Crystal & Space group & Case & Functional & Cell volume per atom [Å³ per atom] & experiment \\
\hline
tetragonal lanthanum silicide (LaSi$_{2}$) & I4/mmm & - & DFT (PBE) & 26.0 & - \\
1T-PdTe$_{2}$ & - & - & DFT (r2SCAN) & 25.1 & volume = 23.90 Å³/atom (113 K, diffraction) \\
cubic Rb & Im$\bar{3}$m & - & DFT (LDA) & 67.2 & volume = 87.10 Å³/atom (5 K, diffraction) \\
rhombohedral Al$_{4}$C$_{3}$ & - & +0.75% uniaxial strain along [0001] & DFT (PBEsol) & 11.6 & unstrained Al4C3 (R-3m): volume = 11.42 Å³/atom (diffraction) \\
ScAgSn & F-43m & - & PET-MAD-S 1.6 (machine-learned potential) & 22.7 & ScAgSn (P-62m): volume = 20.94 Å³/atom (293 K, diffraction) \\
3C-SiC & - & +1.2% uniaxial strain along [110] & MS2 & 10.4 & unstrained SiC (F-43m): volume = 10.35 Å³/atom (diffraction) \\
delta-AuSn & P6$_{3}$/mmc & - & DFT (PBEsol) & 22.5 & volume = 22.35 Å³/atom (diffraction) \\
NbTaW2 & P4/mmm & - & DFT (PBE) & 17.0 & - \\
tetragonal Nb$_{2}$TaRu$_{3}$ intermetallic & P4/mmm & - & DFT (r2SCAN) & 15.8 & - \\
tetragonal platinum silicide (Pt$_{2}$Si) & I4/mmm & at 8 GPa & DFT (PBE) & 15.2 & Pt2Si (I4/mmm) at ambient pressure: volume = 15.49 Å³/atom (diffraction) \\
B2 RuAl & Pm-3m & - & RPBE & 13.8 & volume = 13.39 Å³/atom (diffraction) \\
hexagonal CdAuSn intermetallic & P6$_{3}$/mmc & - & r2SCAN+rVV10 & 21.7 & - \\
rock-salt NbC & Fm$\bar{3}$m & - & DFT (PBEsol) & 11.0 & volume = 11.16 Å³/atom (diffraction) \\
cubic NaSbF$_{6}$ & Fm$\bar{3}$m & - & PET-OMAD-S (machine-learned potential) & 18.8 & volume = 17.13 Å³/atom (diffraction) \\
rhombohedral Li$_{5}$Sn$_{2}$ intermetallic & R$\bar{3}$m & - & DFT (r2SCAN) & 18.0 & volume = 18.37 Å³/atom (diffraction) \\
tetragonal B$_{3}$N$_{2}$As & I$\bar{4}$m2 & -0.8% biaxial strain in the (001) plane & DFT (PBE) & 8.2 & - \\